NaH3SO5 (Cc): calculated and measured properties

Formation energy
- calculated, a learned potential, on a structure that the potential relaxed and DFT didn't, by a learned potential, on a structure that it relaxed and DFT didn't: -1.545 eV/atom
- expt.: -339.2 kcal/mol, or -1.471 eV/atom (formation enthalpy, 298 K)
- expt.: -1421.7 kJ/mol, or -1.4735 eV/atom (formation enthalpy, 298.15 K)
- expt.: -1420 kJ/mol, or -1.472 eV/atom (formation enthalpy, monoclinic, 298 K)
- expt.: -1421 kJ/mol, or -1.473 eV/atom (formation enthalpy, 298.15 K, critically evaluated thermochemical data)

Volume
- calculated, a learned potential, on a structure that the potential relaxed and DFT didn't, by a learned potential, on a structure that it relaxed and DFT didn't: 10.51 Å³/atom
- expt.: 10.83 Å³/atom (diffraction)